Calculated properties

When SiBr4 (I-42m) (1 GPa) is calculated with PET-OMAD-S+D3(BJ) (machine-learned potential), the volume is 28.1 Å³/atom. Measurements on SiBr4 (P21/c) at ambient pressure find a volume of 33.91 Å³/atom (147 K, diffraction).
When NbP2 (C2/m) ((001) plane strained biaxially by +1%) is calculated with BLYP, the lowest optical phonon at the zone centre (negative if imaginary) is 165.1 cm⁻¹.
When V3Se2 (I4/mmm) (at the lattice parameters of V3Te2) is calculated with HSE06+D3(BJ), the calculated band gap is 0.00 eV.
When ZnPd2MgCa (I-4m2) is calculated with HSE06 (remark: doubtful: it includes the strain energy of another functional's geometry), the formation energy is -0.67 eV/atom.
When CdMn3N (Pm-3m) is calculated with MS2 (remark: not the ground state), the density of states within about 0.2 eV of the Fermi level is 0.403 states/eV per atom, the spin polarisation near the Fermi level is -56.32 % and the largest spin moment on one atom is 3.341 μB.
We ran GLLB-SC on SrBaH3I (C2/m) (remark: doubtful) and found that its hole mass (harmonic mean over directions) is 0.558 m_e.
We ran r2SCAN+D4 on InLiSe2 (I-42d) (at the lattice parameters of LiGaSe2) (remark: without LO-TO splitting) and found that its highest zone-center phonon frequency is 433 cm-1.
When TaNa2SBr5 (I4mm) is calculated with PET-OMat-S+D3(BJ) (machine-learned potential), the lowest optical phonon at the zone centre (negative if imaginary) is -61.36 cm⁻¹.
When Nb3Ta (Cmcm) is calculated with HSE06, the calculated band gap is 0.00 eV.
We ran AM05 on B19 PtMo and found that its volume is 14.8 Å³/atom.
When Mg2SSe (P-4m2) ((100) biaxial strain, ε∥ = +1.5%, ε⊥ = 0) is calculated with M05, the calculated band gap is 5.13 eV.
We ran LDA on SnSi4 (Imma) (at the lattice parameters of GeSi4) and found that its calculated band gap is 0.00 eV.